Computed values

## B13P2 (space group R-3m)
AM05 results
calculated bandgap: 0.0 eV

## Li4N2Ni (space group Immm)
r2SCAN results
remark: not the ground state
net spin moment: 0.3 μB per atom

## Heusler Co2FeGe
PBEsol results
remark: doubtful: two programs disagree under PBEsol
electronic density of states near the Fermi level (within about 0.2 eV): 1.104 states/eV per atom

## phosphorus (P) (space group R-3m), initial symmetry C2/m
r2SCAN+D3(BJ) results
ρ: 2.882 g/cm^3
average distance from each atom to its closest neighbor: 2.253 angstrom
a: 3.355 angstrom
cell length c: 21.97 angstrom
shortest P–X distance (X any atom): 2.253 angstrom
expt.: P (white, I-43m): density 1.828 g/cm³ (293 K)

## Ni4O8SiSn (space group F-43m), tetrahedral spin order
PBEsol results
average distance from each atom to its closest neighbor: 1.870 angstrom

## Cd2Zr (space group I41/amd), (001)-plane biaxial strain: -0.75%
r2SCAN results
a: 4.339 angstrom
cell length c: 27.07 angstrom
ρ: 8.236 g/cm^3
average distance from each atom to its closest neighbor: 3.069 angstrom
shortest center-to-vertex distance in the Cd coordination polyhedron: 3.068 angstrom
longest Cd–X distance (X = first-shell neighbor): 3.150 angstrom

## Ti3Fe4In (space group P4/mmm)
WC results
electronic density of states near the Fermi level (within about 0.2 eV): 0.762 states/eV per atom

## CdGeRb2Se4 (space group I-4)
HSE06 results
ρ: 4.226 g/cm^3
average distance from each atom to its closest neighbor: 2.688 angstrom
a: 7.706 angstrom
cell length c: 8.893 angstrom
mean first-shell distance at the Rb site: 3.610 angstrom

## Ga2GeHf6 (space group P4/mmm)
r2SCAN-L results
remark: doubtful: it includes the strain energy of another functional's geometry
ΔEf: 0.1 eV per atom

## Cu3Au-type GeMn3, (111)-plane biaxial strain: +1.6%
WC results
electronic density of states near the Fermi level (within about 0.2 eV): 1.150 states/eV per atom
Fermi velocity averaged over the Fermi surface: 1.378 10⁵ m/s
spin polarization ratio near the Fermi energy: -58.35 %
maximum local spin moment: 2.393 Bohr magnetons
expt.: unstrained GeMn3 (Pm-3m): ordered moment 0.87 μB (powder, for Mn, saturation magnetisation per Mn)

## CuF6Li3 (space group R3)
r2SCAN results
remark: doubtful
me*: 6.18 m0

## silane (SiH4) (space group C2/c), under an applied pressure of 2 GPa
GW (G0W0@HSE06) results
calculated direct band gap: 9.064 eV

## fct CoPt, (001)-plane biaxial strain: +4.5%
rSCAN results
electronic density of states near the Fermi level (within about 0.2 eV): 0.939 states/eV per atom
Fermi velocity averaged over the Fermi surface: 3.576 10⁵ m/s
spin polarization ratio near the Fermi energy: -74.10 %
maximum local spin moment: 2.183 Bohr magnetons
strain-induced change in total energy: 49.55 meV atom⁻¹
mean in-plane stress σ∥ (positive = tensile): 11.56 GPa
expt.: CoPt (P4/mmm): ordered moment 1.7 μB (for Co, on a powder)

## MnNd2Pb2Re (space group P-4m2)
PET-OMat-S (machine-learned potential) results
ΔEf: 0.0 eV per atom

## La2PtSb2 (space group P63/mmc)
SevenNet-l3i5 (machine-learned potential) results
bulk elastic modulus: 66 GPa

## Ruddlesden-Popper strontium orthotitanate
rigid-ion Morse (force field) results
average volume per atom: 14 Å³/atom
expt.: volume 13.58 Å³/atom (diffraction)